Calculated properties

At the DFT (r2SCAN) level, NZr [#194] (-1% uniaxial strain parallel to [1-100]) shows a lowest zone-centre optic mode frequency (negative when imaginary) of 174.8 1/cm. At the DFT (LDA) level, cassiterite (O₂Sn) (+1.5% uniaxial strain parallel to [001]) shows a lowest zone-centre optic mode frequency (negative when imaginary) of 64.98 1/cm. According to DFT (r2SCAN), AlGaO₃ [#161] (+3.6% biaxial strain in (0001), no Poisson relaxation) has a lowest zone-centre optic mode frequency (negative when imaginary) of 170.5 1/cm, a mean clamped-ion dielectric constant of 3.681, a zero-frequency electronic refractive index (directional average) of 1.919 and a signed birefringence (nε − nω) of -0.050. According to DFT (PBEsol), defect chalcopyrite In₂Se₄Zn (biaxially strained by -2% in the (001) plane) has a lowest zone-centre optic mode frequency (negative when imaginary) of 63.59 1/cm. According to SevenNet-0 (machine-learned potential), BaSrRu2O6 [Amm2] has a lowest zone-centre optic mode frequency (negative when imaginary) of 78.79 1/cm. According to PBEsol+D3, cubic CsHgCl3 [Pm-3m] (-0.75% uniaxial strain along [110]) has a lowest zone-centre optic mode frequency (negative when imaginary) of 38.00 1/cm. At the DFT (PBEsol) level, tetragonal BaTiO3 [P4mm] shows a lowest zone-centre optic mode frequency (negative when imaginary) of -116.5 1/cm, a mean clamped-ion dielectric constant of 6.198 and a zero-frequency electronic refractive index (directional average) of 2.490. Experimentally, it has an electronic permittivity of 5.3 (tetragonal perovskite, single crystal, ellipsometry) and a refractive index of 2.4 (perovskite). At the PET-OMat-S (machine-learned potential) level, InGaAlN3 [P3m1] shows a lowest zone-centre optic mode frequency (negative when imaginary) of 92.13 1/cm. According to MACE-MPA-0 (machine-learned potential), AsBiGa₃P [#44] has a lowest zone-centre optic mode frequency (negative when imaginary) of 50.35 1/cm. According to DFT (r2SCAN), CuPt-ordered In2PAs [R3m] (+1% uniaxial strain along [0001], other dimensions held) has a lowest zone-centre optic mode frequency (negative when imaginary) of 50.43 1/cm. According to PET-OMat-S+D3(BJ) (machine-learned potential), OSn [#31] (-1% uniaxial strain parallel to [001]) has a lowest zone-centre optic mode frequency (negative when imaginary) of 100.4 1/cm. At the MACE-MPA-0 (machine-learned potential) level, Cu₄O₄W [#139] shows a lowest zone-centre optic mode frequency (negative when imaginary) of 86.06 1/cm. At the vdW-DF2 level, Ca₂F₆KRb [#225] shows a lowest zone-centre optic mode frequency (negative when imaginary) of -84.04 1/cm. At the DFT (PBE) level, Al2O3 [R3m] shows a lowest zone-centre optic mode frequency (negative when imaginary) of 220.3 1/cm. At the SevenNet-l3i5+D3(BJ) (machine-learned potential) level, As₂CaGaLi [#156] (biaxially strained by -2.4% in the (0001) plane) shows a lowest zone-centre optic mode frequency (negative when imaginary) of 77.89 1/cm. At the DFT (PBE) level, rhombohedral F₃Sc [#167] shows a lowest zone-centre optic mode frequency (negative when imaginary) of 29.85 1/cm, a mean clamped-ion dielectric constant of 2.232, a zero-frequency electronic refractive index (directional average) of 1.494 and a signed birefringence (nε − nω) of 0.000. As measured, F3Sc (Pm-3m) has a refractive index of 1.401 (at 589 nm). At the rev-vdW-DF2 level, WMoTe4 [P-6m2] shows a lowest zone-centre optic mode frequency (negative when imaginary) of 23.69 1/cm. At the optB88-vdW level, HfS₇SeSn₃ [#6] shows a lowest zone-centre optic mode frequency (negative when imaginary) of 14.51 1/cm. According to r2SCAN+rVV10, S₂Zr [#164] has a lowest zone-centre optic mode frequency (negative when imaginary) of 163.6 1/cm. According to PET-OMAD-S (machine-learned potential), Al₅Ti₂W [#25] has a lowest zone-centre optic mode frequency (negative when imaginary) of 139.9 1/cm. At the DFT (PBEsol) level, MgO₆V₂ [#12] (at a pressure of 4 GPa) shows a lowest zone-centre optic mode frequency (negative when imaginary) of 177.6 1/cm, a mean clamped-ion dielectric constant of 5.677 and a zero-frequency electronic refractive index (directional average) of 2.383. According to SevenNet-l3i5 (machine-learned potential), GaSbO4 [P3121] has a lowest zone-centre optic mode frequency (negative when imaginary) of 24.95 1/cm. At the SevenNet-l3i5 (machine-learned potential) level, Mg₆SSeTe₄ [#143] shows a lowest zone-centre optic mode frequency (negative when imaginary) of 48.70 1/cm. At the PET-OMat-S (machine-learned potential) level, W4CoNi [R-3m] shows a lowest zone-centre optic mode frequency (negative when imaginary) of -51.99 1/cm.